YbIn3 in Pm-3m by r2SCAN meta-GGA -> cohesive energy 2.79 eV per atom
chalcopyrite silver indium sulfide by DFT (PBE) -> volume 25.2 Å³ per atom [experiment: volume 24.16 Å³/atom (diffraction)]
EuCdGeSe$_{4}$ in Ama2 by DFT (PBEsol) -> volume 26.0 Å³ per atom
lanthanum tetraboride in P4/mbm by BEEF-vdW -> volume 11.2 Å³ per atom [experiment: volume 11.21 Å³/atom (diffraction)]
BaMgF4 in Cmc21 by BLYP -> elastic constant C33 90.5 GPa, elastic constant C44 18.2 GPa, elastic constant C66 27.3 GPa
CsCl-type TmAu in Pm-3m by PET-OMat (a learned potential that was trained on PBE), at its own relaxed structure and not DFT's -> volume 22.4 Å³ per atom [experiment: volume 21.73 Å³/atom (diffraction)]
Cd4As2I3 in Pa-3 by LAK -> volume 33.8 Å³ per atom [experiment: volume 30.46 Å³/atom (diffraction)]
Tl2Te3 in Cc by revPBE -> volume 40.4 Å³ per atom [experiment: volume 32.91 Å³/atom (diffraction)]
SrMgF4 in P21 by AM05 -> lattice constant a 7.596 Å, lattice constant b 16.930 Å, lattice constant c 7.823 Å, cell angle β 104.84 degrees
bismuth telluroiodide in P3m1 by RPBE (remark: it relaxed far from the starting structure; without LO-TO splitting) -> top optical phonon 141 cm⁻¹ [experiment: highest zone-centre phonon 150 cm⁻¹ (trigonal layered ambient-pressure phase, single crystal, polarised Raman spectroscopy)]
skutterudite rhodium triantimonide by optB88-vdW -> volume 25.9 Å³ per atom [experiment: volume 24.59 Å³/atom (diffraction)]
CaTa4O11 in P6322 by DFT-LDA (remark: of the electrons alone, at long wavelengths) -> refractive index 2.28, birefringence 0.0820
α-yttrium by r2SCAN meta-GGA -> isotropic shear modulus 28.7 GPa, isotropic Young's modulus 69.9 GPa, isotropic Poisson's ratio 0.220, elastic constant C11 83.1 GPa, elastic constant C12 29.1 GPa, elastic constant C13 16.7 GPa [experiment: shear modulus 25.4 GPa (hcp), Young's modulus 64.8 GPa (hcp), Poisson's ratio 0.265 (hcp, production-grade metal), C11 77.9 GPa, C12 29.2 GPa (295 K, measured values compiled by Hearmon), C13 21 GPa (hcp, single crystal, 350 K)]
PbVO$_{3}$Cl in Pnma by PBE+D3 -> computed band gap 2.10 eV [experiment: band gap 2.25 eV (powder, diffuse reflectance)]
wurtzite AlN in P63mc by AM05 -> volume 10.5 Å³ per atom [experiment: volume 10.43 Å³/atom (diffraction)]
YbAgGe in P$\bar{6}$2m by DFT (PBEsol) -> lattice constant a 7.011 Å, lattice constant c 4.207 Å [experiment: a = 7.05, c = 4.14 Å (hexagonal ZrNiAl-type, 300 K, diffraction)]